Within PBEsol, Nb2FeNiS2 (Pm) (remark: doubtful) is found to have an electronic DOS in a window of about ±0.2 eV centered on the Fermi energy of 0.215 states/eV per atom. A two-dimensional crystal of Cd3Pb2SiCl18 was studied in PBEsol+D3(BJ), where its formation enthalpy equals -1.01 eV per atom. A sheet of Sc2SeTe2 was studied in PBE, where its theoretical bandgap equals 0.36 eV. RbGaCuN2 (P-4m2) (+3% uniaxial strain along [001]) was studied in LDA (remark: doubtful), where its average strain perpendicular to the loading direction equals -0.788 %. Within mBJ, Ga2AlP3 (P3m1) is found to have a theoretical bandgap of 2.45 eV. Within MS2, zinc blende AgBr is found to have a theoretical bandgap of 1.35 eV. Experimentally, AgBr (Fm-3m) has a band gap of 2.5 eV (powder, UV-vis diffuse reflectance). Within PBE, Sn2GeSe3 (P-3m1) (under biaxial strain of +3% in the (10-10) plane) is found to have a ΔE vs. the undeformed cell of 13.38 meV atom⁻¹ and a direction-averaged in-plane stress σip (positive for tension) of 2.617 GPa. La2FeAlO6 (R-3) was studied in PET-OMat-S (machine-learned potential), where its arithmetic mean of the Voigt and Reuss shear moduli equals 91.93 GPa, its Young's modulus (Voigt–Reuss–Hill average) equals 195.8 GPa, its C11 equals 194.2 GPa, its C12 equals 16.29 GPa, its C13 equals 7.46 GPa and its C33 equals 225.5 GPa. Within optB88-vdW, Sn4Ge7Si (P3m1) (ε_biax = +1.6% in the (0001) plane, all other strains zero) is found to have a theoretical bandgap of 0.00 eV. Within PET-OMat-S (machine-learned potential), GeSn2N4 (I-42d) (at 4 GPa) (remark: without LO-TO splitting) is found to have a highest optical phonon frequency at Γ of 756 cm-1. NaFeF3 (Cmcm) (+0.5% biaxial strain in the (010) plane) was studied in MACE-MPA-0 (machine-learned potential), where its ΔE vs. the undeformed cell equals 0.185 meV atom⁻¹ and its direction-averaged in-plane stress σip (positive for tension) equals 0.461 GPa. TiWCo6 (P-6m2) was studied in PET-OMat-S (machine-learned potential), where its C44 equals 99.20 GPa. Within PBEsol, TaNb2P3 (Amm2) is found to have an electronic DOS in a window of about ±0.2 eV centered on the Fermi energy of 0.197 states/eV per atom. Within PBE, CaMg7Sn4 (P-43m) is found to have a formation enthalpy of -0.24 eV per atom. GaAl2BAs4 (Cm) (+0.8% [100] uniaxial strain) was studied in HSE06@PBE, where its theoretical bandgap equals 0.93 eV. HfTi3O8 (C222) was studied in PBEsol, where its volume equals 12.0 Å^3/atom. Within rev-vdW-DF2, TaTiSi2 (Pmc21) (remark: doubtful) is found to have a N(EF) of 0.465 states/eV per atom. Within MACE-MPA-0 (machine-learned potential), Ca3Ti2SnO9 (Cm) is found to have a formation enthalpy of -2.93 eV per atom. Within LDA+U, ordered HgS0.75Se0.25 (P3m1) is found to have a theoretical bandgap of 0.00 eV. Within PET-OMat-S (machine-learned potential), body-centered cubic Ta is found to have a volume of 18.2 Å^3/atom. In experiments on it, the volume is 18.01 Å³/atom (diffraction). ZnSiSb2 (P3m1) was studied in PBE, where its theoretical bandgap equals 0.00 eV. VMoN2 (P-6m2) (ε_biax = +2% in the (0001) plane, all other strains zero) was studied in MACE-MPA-0 (machine-learned potential), where its ΔE vs. the undeformed cell equals 16.61 meV atom⁻¹ and its direction-averaged in-plane stress σip (positive for tension) equals 13.21 GPa. ordered LiTa0.5Nb0.5O3 (C2/m) was studied in r2SCAN0, where its theoretical minimum direct band gap equals 6.270 eV. Within PET-OMat-S (machine-learned potential), CuCoS2 (R-3m) is found to have a volume of 13.8 Å^3/atom. Within PBEsol, In5GaSb6 (Pm) (+1.2% [010] uniaxial strain) is found to have a volume of 33.8 Å^3/atom. Within PBEsol, WSi2 (Fm-3m) is found to have a volume of 16.6 Å^3/atom. In the lab, WSi2 (I4/mmm) shows a volume of 13.48 Å³/atom (diffraction). zinc-blende AlAs (F-43m) was studied in GW (G0W0 from LDA), where its theoretical bandgap equals 1.90 eV. In experiments on AlAs (F-43m), the band gap is 2.16 eV (cubic, indirect). ordered BaZr0.5Ti0.5O3 (Pmm2) (-0.75% [001] uniaxial strain) was studied in PBEsol, where its volume equals 13.7 Å^3/atom. Within PBEsol, FeInO3 (R32) (remark: not the ground state) is found to have a volume of 11.4 Å^3/atom. When FeInO3 (P63/mmc) is measured, the volume is 11.67 Å³/atom (296 K, diffraction). TiTa2Nb2Ru5 (P4/mmm) (at 2.5 GPa) was studied in r2SCAN, where its ΔV/V0 equals -1.019 %. Within PET-OMat-S (machine-learned potential), 4H-ZnS is found to have an E − E(R3m, form 1) of -0.20 meV atom⁻¹. Within PBE+D3(BJ), CuAlCl4 (P2/m) (remark: doubtful) is found to have a hole eff. mass (directional harmonic avg.) of 4.711 m₀.